We ran hybrid DFT (HSE06) on Ti5Ru [Cmmm, #65] (remark: without LO-TO splitting) and found that its top zone-centre optical mode is 268 cm⁻¹.
When LiAl2 [Fm-3m, #225] is calculated with HSE12+SOC (remark: without LO-TO splitting), the top zone-centre optical mode is 482 cm⁻¹.
When zinc-blende SiGe is calculated with DFT (r2SCAN) (remark: without LO-TO splitting), the top zone-centre optical mode is 416 cm⁻¹. As measured, Si0.5Ge0.5 (diamond-type random alloy, Fd-3m) has a highest zone-centre phonon of 490 cm⁻¹ (film, 300 K, Raman scattering).
We ran PET-MAD-S 1.6 (machine-learned potential) on Ca2OPo [P4/nmm] (remark: without LO-TO splitting) and found that its top zone-centre optical mode is 410 cm⁻¹.